DFT results

crystal; symmetry; expt.; theory; result
Na₂Ta₂O₅; P4₂/mmc, No. 131; -; r²SCAN; net magnetization 0.00 μB/atom
Rb₂MoO₃F₂; Pm, No. 6; -; r²SCAN; enthalpy of formation -2.58 eV atom⁻¹
Ba₂LaAg₅S₆; C2/m, No. 12; volume 23.47 Å³/atom (diffraction); r²SCAN; average volume per atom 24.0 Å³/atom
CaRh₆Si₃B; P6̄m2, No. 187; -; GGA-PBEsol; "ω_log 19.4 meV; product λ⟨ω²⟩ of EPC constant and mean square phonon frequency 190 meV²"